DFT results

According to DFT (r2SCAN), a (001)-oriented surface of cubic V4GaS8 (4.8 Å thick film) has a largest single-site spin moment (m_max) of 1.287 μB. In experiments on TiO2 (anatase, I41/amd), the band gap is 3.2 eV (bulk). According to DFT (r2SCAN), TiO2 (space group I4/m) has a calculated largest gap near EF of 2.094 eV and a calculated HOMO-LUMO gap of 2.094 eV. At the rSCAN level, a neutral interstitial Li atom in rocksalt RbBr (space group Fm-3m) (Br-rich case, periodic cell with 32 atoms) (remark: doubtful: it includes the strain energy of another functional's geometry) shows an E_form of 1.44 eV. At the DFT (PBE) level, a Cl-on-B substitution (site 2 of 3) in omega-WB2 (1 of 32 replaced) shows a cell length a of 3.033 Å, a c-axis length of 14.55 Å, an average distance from the dopant site to its 3 nearest neighbors of 2.284 Å and a relative change in mean atomic volume of 4.436 %. According to PBE+D3(BJ), a 2D form of CdSn3O4 (space group Amm2) (thickness of 2 layers) has an average distance from each atom to its closest neighbor of 2.197 Å, an out-of-plane distance between the outermost atoms of 6.996 Å and an average interlayer spacing of 4.629 Å. At the DFT (PBE) level, a (100)-oriented surface of Sr2Ca2SiGe (space group Pmn21) (7.4 Å thick film) (remark: doubtful: it includes the strain energy of another functional's geometry) shows a surface energy γ of 0.86 J m⁻². According to HSE03, AlInGa6N8 (space group P1) (remark: doubtful: it includes the strain energy of another functional's geometry) has a mixing energy relative to InGa3N4 and AlGa3N4 in the Cm structure of 1.081 meV per atom. According to DFT (r2SCAN), a (100)-oriented surface of khatyrkite (Al2Cu) (6.0 Å thick film) has a vacuum work function of 4.61 eV. According to DFT (PBEsol), a neutral Li vacancy (6-fold site) in Li3N (space group P6/mmm) (32-atom cell, Li-rich) has an E_form of 1.33 eV. In the lab, BiVO4 (Pbcn) shows a volume of 13.51 Å³/atom (diffraction). According to DFT (PBEsol), tetragonal scheelite BiVO4 (space group I41/a) has a volume per atom of 12.6 Å³/atom. At the DFT-LDA level, a (010)-oriented surface of NaAgH2F4 (space group C2/m) (8.8 Å thick film) shows an EA of 3.57 eV. At the PET-OMat-S (machine-learned potential) level, ZrCuInBi (space group P4/nmm) shows a volume per atom of 21.3 Å³/atom. According to PBE+D3(BJ), an As-on-Se substitution in NbMoS2Se2 (space group P-6m2) (1 of 8 replaced) has a ΔE_sub of 1.49 eV. According to WC, a neutral Se-on-Bi antisite in Na3BiSe4 (space group I-43m) (32-atom cell, from the pure elements) (remark: doubtful: it includes the strain energy of another functional's geometry) has an E_form of 0.96 eV. In the lab, MoS2 (P63/mmc) shows an electron affinity of 4 eV. According to r2SCAN+rVV10, a sheet of 3R-MoS2 (space group R3m) (3 layers) (remark: doubtful) has an EA of 4.44 eV. At the rev-vdW-DF2 level, a S-on-N substitution (site 1 of 2) in BN (space group P-6m2) (1 of 18 replaced) shows a cell length a of 2.547 Å, a c-axis length of 6.460 Å, an average distance from the dopant site to its 3 nearest neighbors of 1.701 Å and a relative change in mean atomic volume of 2.604 %. At the PBE+D3(BJ) level, a neutral I monovacancy (next to 3 Cd) in PbCdI4 (space group R-3m) (24 atoms per supercell, pure elements as reference) shows an E_form of 3.06 eV. At the PBE+D3(BJ) level, a 2D form of Ge3H (H → Cl in the outermost H layer) shows an EA of 5.63 eV. At the r2SCAN+rVV10 level, molybdomenite (PbSeO3) shows a me* of 0.54 m_0. At the DFT (PBE) level, a neutral Hg-on-Se antisite defect in Hg2TeSe (space group P-4m2) (32 atoms per supercell, pure elements as reference) shows an E_form of 1.56 eV. According to DFT (r2SCAN), Bi substituting for Ge in GeSi4C (space group P3m1) (1 in 4) has a ΔE_sub of 2.64 eV. According to DFT (r2SCAN), TiRu3O8 (space group Immm) has a near-Fermi-level density of states (DOS, window half-width ≈ 0.4 eV) of 0.613 states/eV per atom. According to RPBE, SnSiO4 (space group C2221) (remark: doubtful: it includes the strain energy of another functional's geometry) has a heat of formation of -1.93 eV per atom. At the MACE-MPA-0+D3(BJ) (machine-learned potential) level, Ga2Al4P2SbAs3 (space group P1) shows a bulk modulus B0 of 83 GPa.